DFT results

We ran DFT-HSE06 on vanadium(IV) telluride in P-3m1, trigonal (on the lattice of SnTe2) and found that its net magnetization is 0.62 μ_B/atom.
We ran HSE06+D3(BJ) on indium(II) selenide in F-43m, cubic and found that its average DOS within approximately ±0.2 eV of the Fermi level is 0.468 states/eV per atom and its Fermi velocity averaged over the Fermi surface is 6.226 10⁵ m/s.
When YMn2GeSi in I4mm, tetragonal is calculated with DFT-PBEsol, the average DOS within approximately ±0.2 eV of the Fermi level is 0.571 states/eV per atom, the spin polarisation in the vicinity of the Fermi level is -17.41 % and the maximum atom-resolved spin moment is 1.862 μB.
When ordered Ge0.25Si0.75 in P-4m2, tetragonal is calculated with DFT-HSE06, the theoretical direct gap E_g,dir is 1.230 eV.
We ran DFT-PBEsol on Y10CuAu in I4/mmm, tetragonal and found that its average DOS within approximately ±0.4 eV of the Fermi level is 1.409 states/eV per atom, its Voigt–Reuss–Hill shear modulus is 24.35 GPa, its modulus of elasticity (Hill average) is 62.60 GPa, its C11 is 74.08 GPa, its C12 is 37.73 GPa and its C13 is 38.97 GPa.
We ran DFT (LDA) on Sc3Se2S in Immm, orthorhombic and found that its average DOS within approximately ±0.2 eV of the Fermi level is 0.498 states/eV per atom.
When NiCuAl in Imm2, orthorhombic is calculated with PET-OMat-S (machine-learned potential), the lowest q = 0 optical phonon frequency ν_opt (minus sign if imaginary) is 176.7 cm^-1.
We ran r2SCAN+D3(BJ) on silicon ditelluride in Ibam, orthorhombic (-0.75% biaxial strain in the (001) plane) and found that its lattice constant a is 6.723 Å, its unit cell dimension b is 9.483 Å, its unit-cell edge length c is 6.438 Å, its mass density is 4.585 g/cm³, its mean nearest-neighbour distance is 2.522 Å and its smallest first-neighbour distance of silicon is 2.522 Å. As measured, unstrained SiTe2 (CdI2 type, P-3m1) has a density of 4.39 g/cm³ (pycnometry).
When Mg2CdZnTe4 in Amm2, orthorhombic is calculated with PET-OMAD-S (machine-learned potential) (remark: without LO-TO splitting), the highest optical phonon frequency at Γ is 261 cm^-1.
We ran DFT-HSE06 on ordered Hf0.75Zr0.25 in Pm-3m, cubic and found that its average DOS within approximately ±0.2 eV of the Fermi level is 1.153 states/eV per atom and its Fermi velocity averaged over the Fermi surface is 4.235 10⁵ m/s.
We ran DFT-PBEsol on LaPtAu2 in I4/mmm, tetragonal and found that its C44 is 28.51 GPa.
We ran rSCAN on La2PdAl6 in P-3m1, trigonal (remark: doubtful: it includes the strain energy of another functional's geometry) and found that its E_form is -0.57 eV per atom.
We ran DFT-PBEsol on MgHgGe2As4 in I-4 and found that its lowest q = 0 optical phonon frequency ν_opt (minus sign if imaginary) is 36.41 cm^-1.
When YRh2Sn in I4/mmm, tetragonal is calculated with DFT-r2SCAN, the cell volume per atom is 18.0 Å³ per atom.
We ran DFT-HSE06 on CsCl-type RhZr and found that its cell volume per atom is 17.5 Å³ per atom. Measurements on RhZr (Pm-3m) find a volume of 17.24 Å³/atom (diffraction).
We ran DFT-r2SCAN on MgGaAlS2Te2 in P1, triclinic and found that its mass density is 3.809 g/cm³, its mean nearest-neighbour distance is 2.404 Å, its lattice constant a is 5.806 Å, its unit cell dimension b is 5.995 Å, its unit-cell edge length c is 6.744 Å and its mean S–neighbor distance (3 nearest neighbors) is 2.356 Å.
We ran DFT-HSE06 on Ga3BP4 in P-4m2, tetragonal (+0.75% biaxial strain in the (001) plane) and found that its ε_zz (z normal to the (001) plane) is -0.544 %.
We ran DFT-PBEsol on Ni3ZnC in Pm-3m, cubic (+1.6% biaxial strain in the (001) plane, other dimensions held) (remark: without LO-TO splitting) and found that its highest optical phonon frequency at Γ is 642 cm^-1.
When Ge5Si2C in Cmm2 is calculated with PET-OMat-S (machine-learned potential) (remark: without LO-TO splitting), the highest optical phonon frequency at Γ is 573 cm^-1.
We ran DFT-PBEsol on BaYAu2 in P4/mmm, tetragonal and found that its C33 is 100.7 GPa, its C44 is 19.37 GPa, its unscreened plasma energy averaged over polarisation directions is 4.566 eV, its Drude plasma frequency for light polarized in the basal plane is 4.561 eV, its c-axis Drude plasma frequency is 4.575 eV and its direction-averaged ρλ is 12.41 10⁻¹⁶ Ω m².
We ran DFT-r2SCAN on Ti4TaAg3 in P4/mmm, tetragonal and found that its mass density is 8.436 g/cm³, its mean nearest-neighbour distance is 2.858 Å, its lattice constant a is 2.858 Å, its unit-cell edge length c is 16.77 Å and its ⟨d⟩ from the Ag site to its 12 NNs is 2.893 Å.
We ran r2SCAN+D3(BJ)-ATM on Rb3TaTe2Po2 in Fmm2, orthorhombic and found that its hole eff. mass (directional harmonic avg.) is 0.763 m0 and its highest zone-center phonon frequency of the computed cell is 216.7 cm^-1.
We ran AM05 on Sc2O2S in P-3m1 and found that its theoretical direct gap E_g,dir is 2.869 eV.
When Ti2Al3 in P4/m, tetragonal is calculated with AM05, the cell volume per atom is 15.7 Å³ per atom.